Calculated properties

When AgAlSSe (Cc) is calculated with PBEsol, the computed band gap is 1.39 eV.
When LiCuTi4S8 (F-43m) (-2% uniaxial strain along [111]) is calculated with GFN1-xTB (tight binding), the computed band gap is 0.00 eV.
We ran BLYP on SnGeSi6 (Pm) and found that its computed band gap is 0.39 eV.
When CuGeO2 (P4/nmm) is calculated with HSEsol, the computed band gap is 0.00 eV.
When Cd4ZnSeS4 (Cm) (+2.4% uniaxial strain along [010]) is calculated with HSE06@PBE, the computed band gap is 2.01 eV.
We ran HSE06@PBE on BiAl3O6 (Cm) and found that its computed band gap is 2.58 eV.
We ran rev-vdW-DF2 on BiMnS3 (C2/m) ((010)-plane biaxial strain: +0.75%) and found that its computed band gap is 0.45 eV.
When GeSi3O8 (C2) (uniaxially strained by -1% along [001]) is calculated with B3LYP, the computed band gap is 6.94 eV.
When a freestanding sheet of tin dichloride (with the lattice vectors of PbCl2) is calculated with HSE03, the computed band gap is 2.88 eV.
When Mn2PCl (P3m1) is calculated with rVV10, the computed band gap is 0.00 eV.
We ran r2SCAN+rVV10 on LiNiP2O7 (C2) ((100)-plane biaxial strain: +1.6%) (remark: doubtful: the gap is so narrow that the bands may be crossed or inverted) and found that its computed band gap is 0.02 eV.
We ran HSE06 on ScNbAs2 (P-6m2) and found that its computed band gap is 0.00 eV.
When hafnium titanate (P21/m) is calculated with PBE, the computed band gap is 3.20 eV. When HfTiO4 (orthorhombic, Pbcn) is measured, the optical gap is 3.42 eV (film, annealed, indirect allowed transition, XPS Hf:Ti 0.38:0.62, optical absorption).
When MgSn5O6 (Cm) (+1.6% uniaxial strain along [010]) is calculated with PBE, the computed band gap is 1.25 eV.
When wurtzite AlSb (P63mc) is calculated with PBE+D2, the computed band gap is 1.01 eV. Experiment gives AlSb (zincblende, F-43m) a band gap of 1.58 eV (300 K).
When AlBN2 (P3m1) is calculated with GW (G0W0 from LDA), the computed band gap is 5.75 eV.
When Sc5InN6 (Cmmm) (shear strain of +4.5% between the [100] and [001] directions) is calculated with PBE, the computed band gap is 0.23 eV.
When GeSi2N4 (Pm) (uniaxially strained by +3% along [100]) is calculated with PBE+D3(BJ), the computed band gap is 3.60 eV.
We ran r2SCANh on delafossite ScCuO2 (R-3m) (under 4.5 GPa) and found that its computed band gap is 3.29 eV. As measured, ScCuO2 (3-layer polytype, R-3m) at ambient pressure has an optical gap of 3.88 eV (powder, UV-vis absorption spectra).
We ran PBEsol on GaScO3 (C2/m) (with the lattice vectors of GaAlO3) and found that its computed band gap is 3.57 eV.
When In2GaAlP4 (R3m) is calculated with LDA, the computed band gap is 0.84 eV. Experiment gives Al0.25Ga0.25In0.5P (alloy, F-43m) a band gap of 2.25 eV (disordered alloy, at direct-indirect crossover composition).
We ran GLLB-SC on hafnium dioxide (P42/nmc) and found that its computed band gap is 7.84 eV. When HfO2 (phase not stated) is measured, the band gap is 5.8 eV (approximate value).
When La4N2Se3 (Pnnm) is calculated with HSE06, the computed band gap is 1.93 eV.
When Hg2SeTe (P3m1) (with the lattice vectors of Cd2SeTe) is calculated with PBE0 (remark: doubtful: the k-mesh, or the interpolation on it, may be too coarse), the computed band gap is 0.62 eV.
When CuO (P42/mmc) (+1% biaxial strain in the (001) plane) is calculated with PBE+D3(BJ), the computed band gap is 0.00 eV.
When HfW5CN5 (P3m1) is calculated with SCAN, the computed band gap is 0.00 eV.
We ran HSE06@PBE on Pb2SnO3 (P21/m) and found that its computed band gap is 1.04 eV.
We ran PBEsol on Co2Pd3Si10 (I4/mmm) (+1.6% biaxial strain in (001), no Poisson relaxation) and found that its computed band gap is 0.00 eV.
We ran GW (G0W0 from PBE) on Cs3BrI2 (I4/mmm) and found that its computed band gap is 6.17 eV.
When Mo4FeCoB4 (P4/m) is calculated with r2SCAN+rVV10, the computed band gap is 0.00 eV.
We ran PBEsol on Hf5NbC3N3 (P3m1) and found that its computed band gap is 0.00 eV.
We ran r2SCAN+rVV10 on SnGe2S3 (P4/mmm) and found that its computed band gap is 0.00 eV.